DFT results

| Compound | Space group | System | Functional | Result | expt. |
|---|---|---|---|---|---|
| omega-phase titanium | - | Li_Ti (14-fold site), with 11.1% lithium | r²SCAN-L | near-Fermi-level density of states (DOS, window half-width ≈ 0.4 eV) 1.161 states/eV per atom | - |
| NbRh | Pmma | - | r²SCAN+rVV10 | V/N 15.6 Å³/atom | volume 15.25 Å³/atom (diffraction) |